revTPSS gives Ge2 Ni3 Ru1 Si2 (No. 6) an atomic volume of 13 A^3/atom.
PET-OMat-S (machine-learned potential) gives Ti8CN3 (P2/m) (at 6 GPa) an atomic volume of 12 A^3/atom.
DFT (PBE) gives zinc-blende GaAs (No. 216) (+1.5% equibiaxial strain in (110)) an atomic volume of 24 A^3/atom. In the lab, unstrained GaAs (F-43m) shows a volume of 22.59 Å³/atom (diffraction).
DFT (PBEsol) gives Li6CoCl8 (Fm-3m) (-0.8% biaxial strain in the (111) plane) an atomic volume of 17 A^3/atom. Measurements on unstrained Li6CoCl8 (Fm-3m) find a volume of 17.99 Å³/atom (diffraction).
DFT (PBEsol) predicts that Mo1 O8 Ta1 V1 (No. 8) (-1.5% equibiaxial strain in (010)) has an atomic volume of 13 A^3/atom.
DFT (PBEsol) predicts that Ni1 Pd2 Si6 (No. 139) has an atomic volume of 15 A^3/atom.
PET-OMAD-S (machine-learned potential) predicts that wurtzite BN (under uniaxial strain of +1% in the [11-20] direction) has an atomic volume of 6 A^3/atom. In the lab, unstrained BN (F-43m) shows a volume of 5.91 Å³/atom (diffraction).
DFT-LDA gives antifluorite Mg2Si an atomic volume of 21 A^3/atom. Measurements on Mg2Si (Fm-3m) find a volume of 21.22 Å³/atom (diffraction).
DFT (PBE) gives C6 Mo3 Nb1 W2 (No. 156) (under uniaxial strain of +1.5% in the [11-20] direction) an atomic volume of 11 A^3/atom.
DFT-LDA gives Mo3 Nb1 S8 (No. 44) (under uniaxial strain of -0.8% in the [100] direction) an atomic volume of 17 A^3/atom.
DFT (PBEsol) predicts that B4 Fe2 Mo1 (No. 71) has an atomic volume of 8 A^3/atom. When B4 Fe2 Mo1 (Immm) is measured, the volume is 8.47 Å³/atom (diffraction).
r2SCAN meta-GGA gives In4Sb3P (P-43m) (+1.5% uniaxial strain along [110]) an atomic volume of 33 A^3/atom.
DFT (PBE) gives CoSb3 (Im-3) (+0.5% uniaxial strain along [111]) an atomic volume of 24 A^3/atom. Measurements on unstrained CoSb3 (Im-3) find a volume of 23.69 Å³/atom (diffraction).
PET-OMAD-S (machine-learned potential) predicts that Cu2 Ni3 Sn2 (No. 8) (+1.2% equibiaxial strain in (100)) has an atomic volume of 15 A^3/atom.
rigid-ion Morse (force field) gives Mn1 O3 Zr1 (No. 148) (under uniaxial strain of -1.6% in the [1-100] direction) an atomic volume of 13 A^3/atom.
DFT (PBE) gives Li1 S2 Sb1 (No. 166) an atomic volume of 21 A^3/atom.
rev-vdW-DF2 gives Ru3HgC (Pm-3m) (remark: doubtful) an atomic volume of 14 A^3/atom.
DFT (PBEsol) predicts that TiP-type ZrP has an atomic volume of 18 A^3/atom. In experiments on ZrP (Fm-3m), the volume is 18.30 Å³/atom (diffraction).
CHGNet 0.3.0 (machine-learned potential) predicts that TiTaO4 (Cmmm) has an atomic volume of 11 A^3/atom.
PET-MAD-S 1.6 (machine-learned potential) predicts that Co1 Cu5 Sn2 (No. 25) (external pressure of 2.5 GPa) has an atomic volume of 13 A^3/atom.
PET-OMat-S (machine-learned potential) gives Ga1 N3 Sc2 (No. 164) an atomic volume of 11 A^3/atom.
PET-OMat-S (machine-learned potential) predicts that Co6 Mo1 W1 (No. 187) (+0.5% equibiaxial strain in (0001)) has an atomic volume of 12 A^3/atom.
WC predicts that Cu1 Mg1 Ni1 (No. 156) has an atomic volume of 13 A^3/atom.
MACE-MPA-0 (machine-learned potential) gives Cd1 Ge1 O4 Zn1 (No. 74) an atomic volume of 12 A^3/atom.
MACE-MPA-0 (machine-learned potential) predicts that Mg2Zn3O5 (Cm) has an atomic volume of 12 A^3/atom.
PET-OMAD-S (machine-learned potential) predicts that Mo3 N4 Ta1 (No. 10) (under uniaxial strain of +0.75% in the [001] direction) has an atomic volume of 10 A^3/atom.
SevenNet-0 (machine-learned potential) gives Hg3 P2 (No. 224) an atomic volume of 27 A^3/atom.
DFT (PBE) gives La4 Mg1 O1 S6 (No. 186) (under uniaxial strain of +3% in the [0001] direction) an atomic volume of 23 A^3/atom.
DFT-LDA gives B1 CdTe an atomic volume of 26 A^3/atom. Experimentally, CdTe (F-43m) has a volume of 34.01 Å³/atom (diffraction).
DFT (PBE) gives Ag2 Br1 Cl2 Li1 (No. 156) an atomic volume of 22 A^3/atom.
PET-OMat-S (machine-learned potential) predicts that C3 Nb1 Ta1 W1 (No. 107) has an atomic volume of 11 A^3/atom.
r2SCAN meta-GGA predicts that Ag1 Cr1 S2 (No. 160) (under uniaxial strain of +2% in the [0001] direction) has an atomic volume of 18 A^3/atom. Experiment gives unstrained Ag1 Cr1 S2 (R3m) a volume of 18.11 Å³/atom (diffraction).